First-principles data

Crystal	Space group	Case	Theory	Result	expt.
Cu24Al7Pb	Imm2	-	r²SCAN	magnetic moment per atom 0.0 Bohr magnetons per atom	-
Sc5Se4S	R-3m	-	r²SCAN	bulk modulus K 91 GPa	-
α-Y2TiO5 (210) surface	-	-	r2SCAN+rVV10	electron affinity at the semilocal level 2.72 eV; ionisation potential from a semi-local functional 6.59 eV	-
Be15MoO16	I-43m	no spin	r²SCAN	ρ_calc 3.46 g/cm^3; cohesive energy of the solid 6.02 eV atom⁻¹	-
Cu2MgSnTe4	I-42m	-	r2SCAN+rVV10	heat of formation -0.4 eV atom⁻¹	-
NdCoSi2	Cmcm	-	r²SCAN	E_ads(H) − E_ads(S) (r2SCAN) 1.73 eV	-
MgPdIn	F-43m	-	r2SCAN+rVV10	heat of formation -0.5 eV atom⁻¹	-
Sr2GeSe4	Ama2	-	r2SCAN+rVV10	ρ_calc 4.66 g/cm^3; ΔE vs. competing phases -12 meV atom⁻¹; cohesive energy of the solid 4.19 eV atom⁻¹	density = 4.66 g/cm³ (orthorhombic, calculated from lattice parameters)
CrS2	P-3m1	-	r2SCAN+rVV10	ρ_calc 3.73 g/cm^3; cohesive energy of the solid 4.06 eV atom⁻¹; density of states at the Fermi level 0.521 per eV per atom	-
ZnHfO3	R3c	-	r²SCAN	ρ_calc 8.40 g/cm^3; ΔE vs. competing phases 70 meV atom⁻¹; cohesive energy of the solid 6.14 eV atom⁻¹	-
Sb2TeS2	Pnma	-	G0W0 with spin-orbit coupling	calculated electronic band gap 0.9 eV	-
face-centered cubic Pb (110) surface	-	-	r2SCAN+rVV10	work function Φ 3.8 eV	Pb (Fm-3m): work function = 4.25 eV